Computed values

* CeRuGeSi (Cmcm): r2SCAN formation energy -0.88 eV/atom
* Bi2KTe4 (No. 123): vdW-DF-cx formation energy -0.05 eV/atom
* Be2PdRu2 (No. 139): r2SCAN formation energy -0.34 eV/atom
* MoTiH3 (No. 129): r2SCAN energy above competing phases 16 meV/atom, states at Fermi level 0.37 per eV per atom
* Ta2ZrMgO8 (No. 15): PBEsol net magnetic moment 0.00 μB/atom
* K3YB2O6 (Pbcn): a learned potential, at 300 K with vibrations, on a structure that the potential relaxed and DFT didn't volume at 300 K with vibrations by a learned potential 14.64 Å³ per atom
* NaAuF4 (sodium tetrafluoroaurate) (No. 127): PBEsol density 5.72 g/cm³; vs measured: NaAuF4 (KBrF4 type, I4/mcm): density 5.88 g/cm³ (powder, X-ray density)
* ReLiN2 (No. 194): r2SCAN volume 9.2 Å³/atom
* TaS3 (tantalum trisulfide) (No. 2): r²SCAN+rVV10 volume 19.0 Å³/atom; vs measured: TaS3 (P21/m): volume 18.56 Å³/atom (diffraction)
* SnBa3S4 (No. 160): r2SCAN formation energy -1.96 eV/atom
* SnCuHoCl6 (No. 148): r2SCAN electronic permittivity 3.38, lowest optical vibration at Γ 18 cm⁻¹, highest vibration at Γ, with the longitudinal shift 301 cm⁻¹, mean frequency of the polar vibrations 94 cm⁻¹
* NbZn3N4 (No. 215): r2SCAN volume 12.3 Å³/atom
* SnAu2Li (No. 225): r2SCAN net magnetic moment 0.00 μB/atom
* MoO3 (molybdenum trioxide) (No. 8): r²SCAN+D4 calculated band gap 1.97 eV; vs measured: MoO3 (orthorhombic layer structure, Pbnm, Pnma): band gap 3.05 eV (298 K)
* TaInTl2S4 (No. 121): HSE06 calculated band gap 2.58 eV
* Pb2BaP2 (No. 166): r²SCAN with spin-orbit coupling band gap by r2SCAN with spin-orbit coupling 0.07 eV, topological band gap by r2SCAN 0.00 eV
* MgAuN (F-43m): r2SCAN net magnetic moment 0.00 μB/atom
* TlBiS2 (thallium bismuth sulfide) (No. 194): r²SCAN+rVV10 formation energy -0.50 eV/atom
* CaSrN (No. 160): r²SCAN+rVV10 volume 26.3 Å³/atom
* Bi5RbTe8 (No. 12): r²SCAN+rVV10 formation energy -0.37 eV/atom
* ordered In0.5Ga0.5N (No. 33): r2SCAN density 6.63 g/cm³, energy above competing phases 16 meV/atom, cohesive energy 4.06 eV/atom
* SrZn2Sb2 (P-3m1): r²SCAN+rVV10 width of the hyperbolic range of photon energy 0.00 eV, chroma C* 3, lightness L* 73, redness a* -1, yellowness b* -3, share of sunlight that a flat surface absorbs 59 %
* Cs3Sb2I3Br6 (No. 156): at 0 K, r²SCAN+rVV10 largest clamped Pockels coefficient r 2.44 pm/V, largest clamped n³r 24.6 pm/V, clamped n³r over the permittivity along the field in the best direction 1.87 pm/V
* Rh6KSb4 (No. 187): r2SCAN formation energy -0.45 eV/atom